Calculated properties

tetragonal ordered MgSe0.25Te0.75 in P-4m2, tetragonal, +1.5% biaxial strain in the (100) plane by HSE06@PBE → computed min. direct gap 2.816 eV
skutterudite rhodium triantimonide by HSEsol → computed energy band gap 0.2 eV
Au3In in P-6m2 by PBEsol → density 16.09 g/cm3, average distance from each atom to its closest neighbor 2.878 angstrom, unit-cell parameter a 3.024 angstrom, unit-cell edge length c 9.195 angstrom, minimum nearest-neighbour distance for Au 2.869 angstrom
B1 lithium hydride, -1% uniaxial strain along [111] by PBE → energy difference ΔE with respect to the unstrained lattice 0.326 meV/atom, uniaxial normal stress (compression negative) -1.020 GPa
PtAgCuAl in Pmmm, +2% biaxial strain in the (001) plane by PET-MAD-S 1.6 (machine-learned potential) → energy difference ΔE with respect to the unstrained lattice 7.440 meV/atom, mean in-plane stress σ∥ (positive = tensile) 3.928 GPa
15R-SiC in R3m, -1.2% biaxial strain in the (0001) plane by PET-OMAD-S+D3(BJ) (machine-learned potential) → volume 10 Å³/atom [measured: unstrained SiC (P3m1): volume 10.34 Å³/atom (diffraction)]
orthorhombic CoV2C2 in Pnnm, orthorhombic by PBE → largest local spin magnetic moment μ_spin 0.000 μB
orthorhombic Ca3GeS in Imma, orthorhombic, -4.5% uniaxial strain along [010] by r²SCAN → unit-cell parameter a 7.309 angstrom, b 10.26 angstrom, unit-cell edge length c 7.381 angstrom, density 2.700 g/cm3, average distance from each atom to its closest neighbor 2.748 angstrom, shortest bond length from Ca to its first coordination sphere 2.700 angstrom
CoPt in Pm-3m, at 6 GPa by PBEsol (remark: doubtful) → spin polarization near the Fermi level -84.84 %
trigonal InGaAlSb3 in P3m1, trigonal by PBEsol → wavenumber of the lowest-lying optical phonon at the Brillouin zone centre (negative if imaginary) 34.24 cm-1
Mn5Si3-type pentatitanium trisilicide by WC (remark: doubtful: it includes the strain energy of another functional's geometry) → formation enthalpy -0.8 eV per atom [measured: formation enthalpy -138 kcal/mol (298 K)]
In3GaAs4 in P-43m by PBE (remark: doubtful; without LO-TO splitting) → highest optical phonon frequency at Γ 209 cm-1
copper, +2% biaxial strain in the (001) plane, other dimensions held by r²SCAN → density of states within about 0.2 eV of the Fermi energy 0.285 states/eV per atom, ⟨vF⟩ 11.46 10⁵ m/s
half-Heusler DyPdBi by PBE (remark: not the ground state) → volume 26 Å³/atom
zinc-blende aluminium phosphide in F-43m, cubic, on the lattice of GaP by PBE (remark: without LO-TO splitting) → highest optical phonon frequency at Γ 428 cm-1 [measured: unstrained AlP (zincblende, F-43m): zone-centre TO phonon 54.62 meV (300 K)]
monoclinic W2MoTiSi5 in Cm, monoclinic by PET-MAD-S 1.6 (machine-learned potential) → volume 14 Å³/atom
trigonal ordered In0.75Ga0.25Se in P3m1, trigonal by MACE-MPA-0+D3(BJ) (machine-learned potential) → G_Hill 15.62 GPa, Young's modulus (Voigt–Reuss–Hill average) 40.09 GPa, elastic tensor component C11 71.06 GPa, elastic tensor component C12 26.84 GPa, elastic tensor component C13 11.09 GPa, elastic tensor component C33 47.47 GPa
WSSe, two-dimensional crystal by PET-MAD-S 1.6 (machine-learned potential) (remark: without LO-TO splitting) → highest optical phonon frequency at Γ 405 cm-1
β-tridymite SiO2 in P63/mmc, -3% biaxial strain in the (11-20) plane, other dimensions held by PBE → me* 0.61 m_0 [measured: SiO2 (amorphous): electron mass 0.5 m_e (film, tunnelling effective mass, thermally grown thin oxide, Fowler-Nordheim tunnelling)]
trigonal ordered In0.5Ga0.5N in P3m1, trigonal, -1% biaxial strain in the (0001) plane by PET-OMat-S (machine-learned potential) (remark: without LO-TO splitting) → highest optical phonon frequency at Γ 631 cm-1
Zn2SSe in R3m by PBE → unit-cell parameter a 3.953 angstrom, unit-cell edge length c 38.76 angstrom, density 4.592 g/cm3, average distance from each atom to its closest neighbor 2.398 angstrom
tetragonal TaTiAl2 in I4/mmm, tetragonal by PET-OMat-S (machine-learned potential) → wavenumber of the lowest-lying optical phonon at the Brillouin zone centre (negative if imaginary) 112.5 cm-1
orthorhombic TiNbVN3 in Imm2, orthorhombic by LDA → formation enthalpy -1.7 eV per atom
K3FeSi2O7 in P63/mmc by r²SCAN → net magnetic moment μ 0.4 Bohr magnetons per atom